DFT results

Formula & Space group & System & Functional & Remark & Result & experiment \\
\hline
C24H12B2N4S4 & P-1 & at 2 GPa & r2SCAN+D3(BJ) & without LO-TO splitting & highest zone-center phonon frequency 3238 cm-1 & - \\
K2N2Cl & C2/m & +0.75% strain applied along the [100] axis & LDA & - & volume 21.0 Å³/atom & - \\
Nb3Ti4Ge4 & Immm & using the Nb3Co4Ge4 cell parameters & GGA-PBEsol & - & density of states within about 0.4 eV of the Fermi level 0.626 states/eV per atom & - \\
Pb6SiO8 & F-43m & - & r²SCAN & - & formation energy -1.64 eV/atom & - \\
21H-SiC & - & -1.5% biaxial strain parallel to (0001) & PET-OMAD-S (machine-learned potential) & - & energy relative to the unstrained cell 8.522 meV/atom; mean in-plane stress, positive in tension -9.014 GPa & - \\
Mg4Mo3WN8 & Imm2 & -2% biaxial strain parallel to (001) & GGA-PBEsol & - & mean electron effective mass 0.57 m_e & - \\
SrCu2O3 & Cmmm & +3% strain applied along the [001] axis & MACE-MPA-0 (machine-learned potential) & - & energy relative to the unstrained cell 3.354 meV/atom; uniaxial stress, positive in tension 2.490 GPa & - \\
Rb3TaS4 & I-43m & using the Rb3TaSe4 cell parameters & SCAN & - & mean electron effective mass 0.93 m_e & - \\
SrAuP & P-6m2 & - & PET-OMat-S (machine-learned potential) & - & formation energy -0.91 eV/atom & - \\
CsAsCl6 & F-43m & - & r²SCAN & - & mean electron effective mass 0.78 m_e & - \\
Sc2CuO4 & I4/mmm & - & GGA-PBEsol & - & density of states within about 0.2 eV of the Fermi level 0.088 states/eV per atom; elastic constant C11 393.0 GPa; elastic constant C12 218.3 GPa; elastic constant C13 40.94 GPa; elastic constant C33 303.0 GPa; elastic constant C44 -5.21 GPa & - \\
Y4SnBiS2 & P2/m & - & HSE & - & volume 25.7 Å³/atom & - \\
Ti3Cu4 & I4/mmm & +0.75% strain applied along the [110] axis & SOGGA & - & density of states within about 0.2 eV of the Fermi level 0.545 states/eV per atom; spin polarisation near the Fermi level 3.75 %; largest spin moment on one atom 0.239 μB & unstrained Ti3Cu4 (I4/mmm): ordered moment = 0.17 μB (single crystal, for Ti, 5 K, single-crystal neutron diffraction) \\
NbCu2CoAl2 & Pmma & -2% strain applied along the [010] axis & r²SCAN & - & volume 13.0 Å³/atom & - \\
NbMnRhAl & F-43m & - & LDA & - & volume 13.5 Å³/atom & - \\
CH3Br & Cmc21 & - & GLLB-SC & doubtful & hole mass (harmonic mean over directions) 3.228 m_e & - \\